First-principles data

diniobium pentoxide [C2/m] by DD-r2SCANH (remark: doubtful: a label or description may not fit the structure that was computed) → theoretical band gap 5.10 eV; vs measured: Nb2O5 (phase not stated): band gap 3.49 eV (approximate)
zinc blende stannous telluride by DFT-HSE06 → theoretical band gap 0.31 eV; vs measured: SnTe (Fm-3m): band gap 0.3 eV (0 K)
rhombohedral perovskite lanthanum aluminium oxide, strained +3.6% in shear between [1-100] and [11-20] by DFT-HSE06 → theoretical band gap 5.15 eV; vs measured: unstrained LaAlO3 (R-3c): band gap 5.6 eV (single crystal, optical measurement)
C6H2Br2N2O [P212121] by HSE06+D3(BJ) → theoretical band gap 2.78 eV
Cd2Hg2Te3S [P1], -3% strain along the [001] axis, no transverse cell relaxation by DFT-HSE06 → theoretical band gap 0.76 eV
PdCu2Ag [P4/mmm] by HSE12s → theoretical band gap 0.00 eV
BeZnTe2 [P-4m2], +1.5% biaxial strain in the (001) plane, other dimensions held by WC → theoretical band gap 1.73 eV
Ti3Mo5 [Im-3m] by DFT-HSE06 → theoretical band gap 0.00 eV
ZrPt2Se3Te3 [P3m1] by HSE06+D3(BJ) → theoretical band gap 0.00 eV
Ge2Cd2S3Te [Cm] by DFT-HSE06 → theoretical band gap 0.56 eV
C4H6N2O4 [P-1] by optB86b-vdW → theoretical band gap 3.05 eV
K2Ti4O9 [C2/m], at 12 GPa by DFT-HSE06 → theoretical band gap 5.02 eV; vs measured: K2Ti4O9 (C2/m) at ambient pressure: band gap 3.54 eV (optical absorption edge)
PbGa2Se2Te2 [Cccm] by SCAN+rVV10 → theoretical band gap 1.30 eV
TiPd2Co [P4/mmm] by PBEsol+DMFT → theoretical band gap 0.00 eV
Y8P4TeSe3 [Imm2] by DFT-PBEsol → theoretical band gap 0.00 eV
AuScO2 [R-3m] by GW (G0W0 from PBE) → theoretical band gap 3.06 eV
BaAs2O6 [C2/c], under uniaxial strain of +1.5% in the [001] direction by DFT-PBEsol → theoretical band gap 2.82 eV
Li3VO4 [P2/c], -1% uniaxial strain along [010] by DFT-PBEsol → theoretical band gap 2.17 eV; vs measured: unstrained Li3VO4 (Pmn21): optical gap 3.87 eV (single crystal, UV-visible transmission edge)
chalcopyrite ZnGeAs2 [I-42d] by PBEsol+D3(BJ) (remark: doubtful: the gap is so narrow that the bands may be crossed or inverted) → theoretical band gap 0.12 eV; vs measured: band gap 1.15 eV
AlB2-type titanium diboride, under uniaxial strain of +3.6% in the [11-20] direction by DFT-HSE06 → theoretical band gap 0.00 eV; vs measured: unstrained TiB2 (P6/mmm): band gap 0 eV (a metal, no gap)
NbW7 [P4/mmm], at 16 GPa by WC → theoretical band gap 0.00 eV
PbSiGe6 [I-4], -2.25% (110) biaxial strain, out-of-plane dimension fixed by WC → theoretical band gap 0.00 eV
Fe2Sb3 [R-3c], -0.75% (0001) biaxial strain by DFT-HSE06 → theoretical band gap 0.00 eV
Gd3NiAl3Ge2 [P-62m] by PBEsol+DMFT (remark: 4f levels left out) → theoretical band gap 0.00 eV